Within HSE06 hybrid DFT, MgVO(PO4)F2 (space group Aea2) is found to have a theoretical VBM–CBM gap of 3.52 eV.
calcium hafnate (CaHfO3) (space group No. 63) was studied in HSE06 hybrid DFT, where its theoretical VBM–CBM gap equals 4.70 eV.
Within r2SCAN meta-GGA, ReTi2B2 (space group No. 127) is found to have a theoretical VBM–CBM gap of 0.00 eV.
Within HSE06 hybrid DFT, CuGaCl4 (space group P-42c) is found to have a theoretical VBM–CBM gap of 3.78 eV.
Within HSE06 hybrid DFT, Cd3I5Br (space group No. 59) is found to have a theoretical VBM–CBM gap of 1.83 eV.
Within HSE06 hybrid DFT, KAuPo2 (space group P4/mbm) is found to have a theoretical VBM–CBM gap of 0.74 eV.
K2PtI6 (space group I4/m) was studied in r²SCAN+rVV10, where its theoretical VBM–CBM gap equals 1.03 eV. Experiment gives K2PtI6 (P4/mnc) a band gap of 1.36 eV (powder).
LuPdGa (space group Pnma) was studied in r2SCAN meta-GGA, where its theoretical VBM–CBM gap equals 0.00 eV.